DFT results

With HSEsol, we obtain for a (101) film of RhSn2 (about 11 Å thick) a calculated band gap Eg of 0.00 eV.

Calculations on Pb on the Cu site (Pb_Cu) in NaCuMnSe2 [Cm, monoclinic] (1 out of 6) with HSE06 hybrid DFT yield a calculated largest spacing between adjacent energy levels near the Fermi level of 1.300 eV, a calculated gap between the highest occupied and lowest unoccupied levels of 1.300 eV, a total spin magnetic moment of the cell of 1 Bohr magnetons and a max. atomic spin moment ms of 4.455 Bohr magnetons.

With BEEF-vdW, we obtain for TiTa2C2 [C2/c, monoclinic] a density of states within about 0.4 eV of the Fermi energy of 0.504 states/eV per atom.

Calculations on Hf6VZn5(0 1 0) [Cmmm, orthorhombic] (13.9 Å slab) with DFT (PBEsol) yield a mean nearest-neighbour distance of 2.738 Å, a slab thickness d between the centres of the outermost atoms of 11.63 Å and a minimum nearest-neighbour distance of 2.595 Å.

When undoped ZnSnO3 (R-3) is measured, the optical gap is 3.7 eV (at an unstated temperature, by optical absorption). Calculations on Mo on the Zn site (Mo_Zn) in ilmenite-type zinc metastannate (1 out of 8) with HSE06 hybrid DFT (remark: doubtful: the moment doesn't fit the electron count, so bands are partly filled on this k-mesh) yield a calculated largest spacing between adjacent energy levels near the Fermi level of 2.265 eV, a calculated gap between the highest occupied and lowest unoccupied levels of 0.000 eV, a total spin magnetic moment of the cell of 3 Bohr magnetons and a max. atomic spin moment ms of 1.994 Bohr magnetons.

With HSE06 hybrid DFT, we obtain for neutral Pd on the Se site (Pd_Se) in palladium(II) selenide [R3m, rhombohedral] (simulation box of 30 atoms) a density of states within about 0.4 eV of the Fermi energy of 0.351 states/eV per atom.

Calculations on MgSc5Ni4 [P4/mmm, tetragonal] with BEEF-vdW (remark: doubtful: it includes the strain energy of another functional's geometry) yield a formation energy from the elements of -0.42 eV atom⁻¹.

With SevenNet-l3i5 (machine-learned potential), we obtain for Mg2Zn3Al2 [C2/m, monoclinic] (remark: doubtful: it relaxed to a cell whose proportions differ from the given one's by over 8%; without LO-TO splitting) an ω_max(Γ) of 275 1/cm.